Simulation summary

Calculations on ideal β-cristobalite GeO2 with PBE yield an average volume per atom of 21.5 Å³/atom. As measured, GeO2 (P42/mnm) has a volume of 9.22 Å³/atom (diffraction).

With PBEsol, we obtain for CsPbI2Br (Pmmm) (started as P21/m) an average volume per atom of 43.9 Å³/atom. In experiments on CsPbI2Br (P21/m), the volume is 48.16 Å³/atom (295 K, diffraction).

With PBE+U, we obtain for FeTlOF3 (P21) a lattice parameter a of 5.631 Å, a lattice constant b of 5.164 Å, a unit-cell edge length c of 6.291 Å and a conventional unit-cell parameter β of 103.9 °.

With PBE, we obtain for C5 Hf2 Nb1 Ta2 (Imm2) (sheared by +0.75% between the [100] and [001] axes) an average nearest-neighbour interatomic distance of 2.245 Å, a distance from carbon to the closest atom in its first coordination shell of 2.226 Å and a first-shell C bond distance (max.) of 2.337 Å.